r²SCAN gives PdNi2In (space group P4/mmm) a volume of 14 Å3/atom.

r²SCAN predicts that TiCo4Al3 (space group P4/mmm) (biaxial ε∥ = -2.4%, (110) plane) has a volume of 11 Å3/atom.

MACE-MPA-0 (machine-learned potential) gives Mn4SSe2Te (space group Pmm2) (under 2 GPa) a volume of 26 Å3/atom.

PET-OMat-S (machine-learned potential) gives CaSn4Se5 (space group R-3m) a volume of 28 Å3/atom.

SevenNet-l3i5 (machine-learned potential) gives Ca2CuF8 (space group C2/m) (+1% biaxial strain in the (010) plane) a volume of 14 Å3/atom.

SevenNet-0 (machine-learned potential) predicts that Sr2HfPbO6 (space group R3) has a volume of 15 Å3/atom.

PET-OMAD-S (machine-learned potential) gives silver telluride (space group Cmcm) a volume of 25 Å3/atom. Experimentally, Ag2Te (P21/c) has a volume of 22.56 Å³/atom (297 K, diffraction).

PBEsol gives lithium potassium tungstate (space group I-4) a volume of 19 Å3/atom.

SevenNet-0 (machine-learned potential) predicts that CuAgAl2Te4 (space group P1) (biaxial ε∥ = +1%, (001) plane) has a volume of 30 Å3/atom.

PBEsol gives PbSn2ZnTe4 (space group P4mm) (at 6 GPa) a volume of 27 Å3/atom.

r²SCAN+SOC predicts that Ba3Mg3In2Ga (space group P-62m) has a volume of 33 Å3/atom.

MACE-MPA-0 (machine-learned potential) gives ScWN3 (space group C2/m) (remark: doubtful: it relaxed to a cell whose proportions differ from the given one's by over 8%) a volume of 13 Å3/atom.

PET-OMat-S (machine-learned potential) gives La2AlLuO6 (space group Pm) ([001] axis strained uniaxially by +2%) a volume of 17 Å3/atom.

PBEsol gives CsRbHgTe (space group P4/nmm) a volume of 40 Å3/atom.

r²SCAN predicts that CrRu3 (space group Imm2) has a volume of 13 Å3/atom.

SevenNet-0 (machine-learned potential) gives CSi5 (space group R32) a volume of 16 Å3/atom.

PET-MAD-S 1.6 (machine-learned potential) predicts that Pd4Si (space group P4/nmm) has a volume of 15 Å3/atom.

PBEsol predicts that Zn4S2SeTe (space group Aem2) (remark: doubtful: it relaxed to a cell whose proportions differ from the given one's by over 8%) has a volume of 22 Å3/atom.

HSE06 gives CoFe2Zn (space group P4mm) (remark: doubtful) a volume of 13 Å3/atom.

PBEsol gives Li2Au2SeS (space group C2/m) (biaxial ε∥ = -0.5%, (010) plane) a volume of 23 Å3/atom.

PBEsol predicts that Tl4CdHgSi2Te8 (space group P-42m) has a volume of 30 Å3/atom.

PET-OMAD-S (machine-learned potential) predicts that LaTa2Ge2 (space group I4/mmm) (biaxial ε∥ = -0.75%, (100) plane) has a volume of 20 Å3/atom.

PET-OMat-S (machine-learned potential) predicts that CeCo3B2 (space group P6/mmm) (biaxial ε∥ = +3%, (0001) plane) has a volume of 11 Å3/atom. Experimentally, unstrained CeCo3B2 (P6/mmm) has a volume of 11.23 Å³/atom (diffraction).

SevenNet-0 (machine-learned potential) predicts that Zn2MgSi2O7 (space group P-42_1m) has a volume of 12 Å3/atom.